With revPBE+D3, we obtain for orthorhombic La4310 (#64) a μ_spin(Ni) of 0.95 Bohr magnetons. Calculations on Ni2Mo3O8 (P63mc) with PBE+D3 (remark: D3 may have made this false) yield a μ_spin(Ni) of 1.47 Bohr magnetons. Measurements on it find an ordered moment of 1.1 μB (hexagonal, polar honeycomb M2Mo3O8 type, single crystal, for Ni, 2 K, single-crystal neutron diffraction). With vdW-DF3-opt2, we obtain for NiAs-type nickel(II) sulfide a μ_spin(Ni) of 0.00 Bohr magnetons. Experimentally, it has an ordered moment of 1.7 μB (NiAs type, for Ni, low-temperature phase, approximate). Calculations on C16 Zr2Ni (I4/mcm) with r2SCAN-L yield a μ_spin(Ni) of 0.00 Bohr magnetons. With r2SCAN0, we obtain for kagome-staircase nickel orthovanadate a μ_spin(Ni) of 1.74 Bohr magnetons. Experimentally, it has an ordered moment of 2.28 μB (single crystal, for Ni, 0.1 K, single-crystal neutron diffraction). Calculations on LaNiO2 (P4/mmm) with PBE0 yield a μ_spin(Ni) of 1.01 Bohr magnetons. Calculations on O'3-sodium nickel oxide with MS2 yield a μ_spin(Ni) of 0.81 Bohr magnetons. When it is measured, the ordered moment is 1 μB (monoclinic Jahn-Teller distorted layered structure, powder, for Ni, neutron diffraction). Calculations on pyrite-type nickel disulfide (#205) with r2SCAN-L yield a μ_spin(Ni) of 1.18 Bohr magnetons. As measured, it has an ordered moment of 1.17 μB (for Ni).